Simulation summary

| Compound | Symmetry | Case | Functional | V/N [A^3/atom] | experiment |
|---|---|---|---|---|---|
| tetragonal CsPb2Cl5 | - | - | r2SCAN+rVV10 | 29.6 | volume 30.19 Å³/atom (223 K, diffraction) |
| Mn3Fe3GeP2 | P-62m | - | DFT-PBE | 12.0 | - |
| LiBiCu2F8 | I422 | - | DFT-r2SCAN | 12.2 | - |
| S2O3Br3Cl | P-1 | - | r2SCAN+D4 | 24.0 | - |
| La3Ti2N5I2 | I4/mmm | - | r2SCANh | 19.8 | - |
| schiavinatoite (NbBO4) | - | - | DFT-HSE06 | 8.8 | volume 8.81 Å³/atom (diffraction) |
| HfFe4Sb | F-43m | - | DFT-r2SCAN | 14.5 | - |
| La3LuGe3 | R3c | - | DFT-r2SCAN | 27.8 | - |
| ThIr2Si2 | I4/mmm | - | DFT-r2SCAN | 17.1 | - |
| MnAuSb | F-43m | - | DFT-PBE | 22.3 | volume 21.58 Å³/atom (diffraction) |
| MgGeO2(OH)2 | P21/c | - | DFT-r2SCAN | 7.7 | - |
| CsCuF4 | I4/mcm | - | DFT-r2SCAN | 19.7 | - |
| Lu3Hf4Nb3O20 | P-1 | - | r2SCANh | 11.7 | - |
| inverse spinel NiMn2O4 | P4122 | - | DFT-HSE06 | 10.5 | NiMn2O4 (Fd-3m): volume 10.77 Å³/atom (diffraction) |
| VTcF6 | R-3 | - | r2SCAN+U | 13.4 | - |
| K2Li3CuS3 | Imm2 | - | DFT-r2SCAN | 18.9 | - |
| Ba2SrMoO6 | I4/m | spin-unpolarized | DFT-PBE | 16.0 | - |
| RuB3 | P-6m2 | - | DFT-PBEsol | 8.1 | - |
| FeCr3S6 | P21/m | - | DFT-r2SCAN | 18.5 | - |
| ThMnSbN | P4/nmm | - | r2SCAN+rVV10 | 21.0 | - |
| Hg6Ge3Se11 | P1 | spin-unpolarized | DFT-r2SCAN | 29.2 | - |
| Li5Mg3MoO8F | P31m | - | DFT-r2SCAN | 9.0 | - |
| Na2TiTeO6 | R3 | - | r2SCAN+rVV10 | 12.2 | - |
| GdRh2SiB | I4mm | - | DFT-PBE | 14.9 | - |
| LuPtGa2 | Cmcm | no spin | DFT-PBE | 18.1 | - |
| VO2 | Pa-3 | - | DFT-PBE | 9.2 | VO2 (P21/c): volume 9.79 Å³/atom (diffraction) |
| K2AgMoF6 | Fm-3m | - | r2SCAN+U | 17.1 | - |
| TlMnCl3 | P4/mbm | - | r2SCAN+U | 25.3 | - |
| alpha-Sr2CrO4 | - | - | r2SCAN+rVV10 | 12.7 | Sr2CrO4 (Pna21): volume 14.80 Å³/atom (diffraction) |
| CsLiBe2As2 | P-3m1 | - | DFT-r2SCAN | 20.6 | - |
| TiFeGe | P-62m | spin-unpolarized | DFT-r2SCAN | 13.5 | - |
| LiTa(BO3)2 | R-3 | - | DFT-HSE06 | 10.0 | - |